Calculated properties

Formula, Symmetry, System, Functional, Volume [A^3/atom], observed
BaZrNi10, "P6/mmm, No. 191", -, GGA-PBE, 13.9, -
Ba2ZrTaO6, P4/mmm, -1% uniaxial strain along [100], GGA-PBEsol, 14.0, -
TaNbCo4, P-6m2, +0.8% biaxial strain in the (0001) plane, GGA-PBE, 12.8, -
Cd4ZnTe5, "Imm2, No. 44", -3% (001) biaxial strain, GGA-PBE, 33.6, -
AgNiAu2, "Pmm2, No. 25", P = 16 GPa, LDA, 14.0, -
MnSiN2, Pna21, -, CHGNet 0.3.0 (machine-learned potential), 11.1, volume 10.89 Å³/atom (diffraction)
Ba2SbVO6, "P4/mmm, No. 123", non-spin-polarized, GGA-PBE, 14.1, -
Ba2AgAuP2, "P-6m2, No. 187", -, PET-OMat-S (machine-learned potential), 26.5, -